Calculated properties

When MnFe₂Cd (space group P4/mmm, no. 123) is calculated with PET-OMat-S (machine-learned potential), the V/N is 14 Å3/atom. We ran PET-OMat-S (machine-learned potential) on Mg₃Hg₃Se₅Te (space group P3m1, no. 156) (remark: without LO-TO splitting) and found that its highest-frequency Γ mode without LO–TO splitting is 282 cm^-1. When PbSnS2 (space group Amm2) (+2% biaxial strain in the (001) plane, other dimensions held) is calculated with TASK (remark: doubtful: the k-points may have missed a band edge, or a crossing of bands), the computed bandgap is 1.7 eV. Measurements on unstrained PbSnS2 (Pnma) find an optical gap of 1.05 eV. We ran DFT-HSE06 on ScPt6Ag (space group P4/mmm) and found that its C33 is 288.8 GPa, its C44 is 85.29 GPa, its Poisson's ratio νH in the Hill approximation is 0.350, its polycrystalline P-wave velocity is 4.213 km s⁻¹, its S-wave velocity of the polycrystalline material is 2.025 km s⁻¹ and its Debye temperature derived from elastic moduli is 271.3 K. When COTe (space group R3m) (+2% uniaxial strain along [11-20]) is calculated with rVV10 (remark: doubtful), the hole effective mass mh* harmonically averaged over directions is 1.419 mₑ. We ran mBEEF on HfNbN (space group P4/nmm, no. 129) and found that its V/N is 14 Å3/atom. When Zr4N2O5 (space group I4cm) (+2% biaxial strain in the (110) plane, other dimensions held) is calculated with DFT-r2SCAN (remark: without LO-TO splitting), the highest-frequency Γ mode without LO–TO splitting is 723 cm^-1. We ran DFT-r2SCAN on UCoAl (space group P6̄2m, no. 189) ((0001)-plane biaxial strain: +2.25%, cell clamped out of plane) (remark: doubtful) and found that its computed bandgap is 0.0 eV. Measurements on unstrained UCoAl (P-62m) find a band gap of 0 eV (a metal, no gap). When TeS₃O₈ (space group C2, no. 5) is calculated with RS-DDH, the computed minimum direct energy gap is 4.886 eV. When BaScAgSe₃ (space group P2₁/m, no. 11) is calculated with WC, the electron band mass is 0.53 mₑ. We ran PET-MAD-S 1.6 (machine-learned potential) on TiMoCN (space group R3m, no. 160) and found that its V/N is 10 Å3/atom. We ran OFR2 on KTlCdSnTe4 (space group I222) and found that its V/N is 32 Å3/atom.